{"compound": "Ba4Cu7Sc2AlO6", "space_group": "Imm2", "method": "r2SCAN meta-GGA", "density [g/cm³]": 5.97, "cohesive energy [eV/atom]": 5.02, "states at Fermi level [per eV per atom]": 0.207}
{"compound": "Hg2HfSe2", "space_group": "P-3m1", "method": "r2SCAN+rVV10", "bulk modulus [GPa]": 25}
{"compound": "Fe9Ga4Te3", "space_group": "P63/m", "method": "a learned potential, on a structure that the potential relaxed and DFT didn't", "volume by a learned potential, on a structure that it relaxed and DFT didn't [Å³ per atom]": 16.00, "formation energy by a learned potential, on a structure that it relaxed and DFT didn't [eV per atom]": 0.024, "energy above rivals by a learned potential, on a structure that it relaxed and DFT didn't [meV per atom]": 225}
{"compound": "Al1 Ga1 Ge1 N4 Zn1", "space_group": "P21", "method": "r2SCAN meta-GGA", "shear modulus [GPa]": 110, "Young's modulus [GPa]": 278}
{"compound": "CsCl-type IrGa", "space_group": "Pm-3m", "method": "r2SCAN meta-GGA", "energy of formation [eV/atom]": -0.43, "measured": "formation enthalpy -86.6 kJ/mol, or -0.4488 eV/atom (298 K, direct synthesis calorimetry)"}
{"compound": "ZrMoN2", "space_group": "P63/mmc", "system": "(10-11) surface", "method": "r2SCAN meta-GGA", "surface energy [J/m2]": 1.36}
{"compound": "La2 O4 Sr1", "space_group": "Pnma", "system": "(001) surface plane", "method": "r2SCAN meta-GGA", "surface energy [J/m2]": 0.68}
{"compound": "Ti2TaB6", "space_group": "P6/mmm", "system": "(30-32) surface", "method": "r2SCAN meta-GGA", "work function [eV]": 4.38}
{"compound": "K1 Mo1 N12 Nb1 Si6 Ta1", "space_group": "P-6", "method": "r2SCAN meta-GGA", "volume [Å³/atom]": 12.2}
{"compound": "Co1 Ni8", "space_group": "I4/mmm", "method": "r2SCAN meta-GGA", "density [g/cm³]": 9.27, "energy above competing phases [meV/atom]": -1, "cohesive energy [eV/atom]": 4.67, "states at Fermi level [per eV per atom]": 0.82}
{"compound": "I2 K2 Sr1 Te1", "space_group": "Ibam", "method": "r2SCAN meta-GGA", "energy of formation [eV/atom]": -1.78}
{"compound": "As4 Cl2 F4 Ir4 Sr5", "space_group": "I4/mmm", "system": "(001) surface plane", "method": "r2SCAN+rVV10", "work function [eV]": 3.67}